According to r2SCAN+D3, rock-salt CaO in Fm-3m has a longitudinal sound speed of 8.26 km/s, a S-wave velocity V_S of 4.97 km/s and a Debye characteristic temperature of 685 K. As measured, it has a longitudinal speed of sound of 7.933 km/s (rock salt, 273 K, Hill average of single-crystal constants, ultrasonic pulse), a transverse speed of sound of 4.812 km/s (lime, polycrystal, 298 K, 98% dense, ultrasonic interferometry) and a Debye temperature of 674.9 K (rock salt, 298 K, from elastic constants, Hill average, pulse ultrasonics).
At the r2SCAN+rVV10 level, trirutile-type NiTa2O6 shows a longitudinal sound speed of 6.33 km/s, a S-wave velocity V_S of 3.33 km/s and a Debye characteristic temperature of 484 K.
At the DFT (LDA) level, 1T-NiTe2 in P-3m1 shows a longitudinal sound speed of 3.81 km/s, a S-wave velocity V_S of 2.07 km/s and a Debye characteristic temperature of 243 K.
At the DFT-r2SCAN level, rock-salt NbC shows a longitudinal sound speed of 8.79 km/s.
According to optB86b-vdW, PdPb2 in I4/mcm has a longitudinal sound speed of 2.86 km/s, a S-wave velocity V_S of 1.27 km/s and a Debye characteristic temperature of 148 K. When it is measured, the Debye temperature is 147 K (single crystal, calorimetric, normal-state low-temperature specific heat).
According to rev-vdW-DF2, spinel CdCr2Se4 has a longitudinal sound speed of 4.27 km/s, a S-wave velocity V_S of 2.07 km/s and a Debye characteristic temperature of 244 K. When it is measured, the Debye temperature is 237 K (polycrystal, calorimetric, low-temperature heat capacity).
At the revPBE level, LuCoC2 in No. 38 shows a longitudinal sound speed of 5.66 km/s, a S-wave velocity V_S of 3.23 km/s and a Debye characteristic temperature of 465 K. When it is measured, the Debye temperature is 444 K (orthorhombic CeNiC2-type, calorimetric, low temperature specific heat).
At the DFT-PBEsol level, α-Bi2O3 in No. 14 shows a longitudinal sound speed of 3.38 km/s, a S-wave velocity V_S of 1.84 km/s and a Debye characteristic temperature of 238 K. Experiment gives it a Debye temperature of 316 K (α).
At the revPBE level, hcp Tm in No. 194 shows a longitudinal sound speed of 3.03 km/s, a S-wave velocity V_S of 1.81 km/s and a Debye characteristic temperature of 189 K. When it is measured, the longitudinal speed of sound is 3.009 km/s (293 K), the transverse speed of sound is 1.77 km/s and the Debye temperature is 200 K.
At the BLYP level, rock-salt RbCl in Fm-3m shows a longitudinal sound speed of 2.98 km/s, a S-wave velocity V_S of 1.70 km/s and a Debye characteristic temperature of 163 K. In experiments on it, the longitudinal speed of sound is 3.094 km/s (rock salt, 300 K, Hill average from single-crystal stiffnesses, ultrasonic pulse), the transverse speed of sound is 1.653 km/s (rock salt, 300 K, Hill average of single-crystal elastic constants, ultrasonic pulse) and the Debye temperature is 165 K (calorimetric, low-temperature limit).
At the vdW-DF-cx level, CrB-type NbB shows a longitudinal sound speed of 8.51 km/s, a S-wave velocity V_S of 5.22 km/s and a Debye characteristic temperature of 763 K. In the lab, it shows a Debye temperature of 566 K (calorimetric, traces of Nb3B2, low-temperature specific heat).
At the r2SCAN+rVV10 level, V2AlC MAX phase in No. 194 shows a longitudinal sound speed of 8.70 km/s, a S-wave velocity V_S of 5.31 km/s and a Debye characteristic temperature of 767 K. In experiments on V2AlC (P63/mmc), the longitudinal speed of sound is 7.989 km/s (polycrystal, ultrasonic speeds of sound), the transverse speed of sound is 4.91 km/s (by ultrasonic pulse echo, on a polycrystal) and the Debye temperature is 696 K (polycrystal, from elastic constants, ultrasonic speeds of sound).
According to DFT (LDA), La2S3 in Pnma has a longitudinal sound speed of 5.08 km/s, a S-wave velocity V_S of 2.76 km/s and a Debye characteristic temperature of 319 K. As measured, La2S3 (Pnma) has a Debye temperature of 317 K (α).
According to r2SCAN+rVV10, Fe2As in No. 129 has a longitudinal sound speed of 4.54 km/s, a S-wave velocity V_S of 2.08 km/s and a Debye characteristic temperature of 287 K. When it is measured, the Debye temperature is 296 K (polycrystal, calorimetric, low-temperature specific heat).
At the revPBE level, YAuGe in P63mc shows a longitudinal sound speed of 3.97 km/s, a S-wave velocity V_S of 2.17 km/s and a Debye characteristic temperature of 259 K. Experimentally, YAuGe (P63mc) has a Debye temperature of 289 K (calorimetric, T^3 term of the low-temperature specific heat).
According to PBE+D3, rock-salt LaN in No. 225 has a longitudinal sound speed of 5.62 km/s, a S-wave velocity V_S of 3.17 km/s and a Debye characteristic temperature of 398 K. In experiments on it, the Debye temperature is 300 K (B1, calorimetric, computed per mole of metal atoms only, low-temperature specific heat).
According to PBE+D3, V4O7 in No. 2 has a longitudinal sound speed of 8.26 km/s, a S-wave velocity V_S of 4.27 km/s and a Debye characteristic temperature of 659 K. In the lab, it shows a Debye temperature of 729 K.
According to RPBE, NiO in Fm-3m has a longitudinal sound speed of 6.42 km/s, a S-wave velocity V_S of 3.31 km/s and a Debye characteristic temperature of 518 K. As measured, NiO (Fm-3m) has a longitudinal speed of sound of 6.58 km/s (298 K), a transverse speed of sound of 3.65 km/s (298 K) and a Debye temperature of 595 K (NaCl structure, calorimetric).
At the PBE+D3 level, C1b MnNiSb shows a longitudinal sound speed of 4.98 km/s, a S-wave velocity V_S of 2.62 km/s and a Debye characteristic temperature of 342 K. When MnNiSb (F-43m) is measured, the Debye temperature is 312 K (bulk, from wave vector dependent scattering, inelastic neutron scattering).
At the revPBE level, daubréelite (FeCr2S4) shows a longitudinal sound speed of 5.82 km/s, a S-wave velocity V_S of 3.20 km/s and a Debye characteristic temperature of 407 K. As measured, it has a Debye temperature of 250 K (cubic spinel, Moessbauer Debye temperature, Moessbauer spectroscopy).
At the DFT-PBEsol level, LaTe3 in No. 63 shows a longitudinal sound speed of 3.07 km/s, a S-wave velocity V_S of 1.76 km/s and a Debye characteristic temperature of 171 K. In the lab, LaTe3 (Cmcm) shows a Debye temperature of 180 K (from the low-temperature heat capacity, on a single crystal).
According to revPBE, spinel CuRh2S4 in No. 227 has a longitudinal sound speed of 5.16 km/s, a S-wave velocity V_S of 2.47 km/s and a Debye characteristic temperature of 318 K.
At the PBE+D3 level, rutile NiF2 in No. 136 (remark: D3 may have made this false) shows a longitudinal sound speed of 5.93 km/s, a S-wave velocity V_S of 2.87 km/s and a Debye characteristic temperature of 416 K. Measurements on it find a longitudinal speed of sound of 6.147 km/s (rutile, 300 K, isotropic Hill average from single-crystal elastic constants, ultrasonic pulse), a transverse speed of sound of 3.088 km/s (rutile, 300 K, isotropic Hill average from single-crystal elastic constants, ultrasonic pulse) and a Debye temperature of 461.9 K (rutile, 300 K, from elastic constants, from Hill average sound velocities at room temperature, ultrasonic pulse).
At the DFT-r2SCAN level, SrAuSi3 in I4mm shows a longitudinal sound speed of 4.90 km/s, a S-wave velocity V_S of 2.71 km/s and a Debye characteristic temperature of 333 K. In experiments on it, the Debye temperature is 410 K (BaNiSn3 type, polycrystal, calorimetric, specific heat).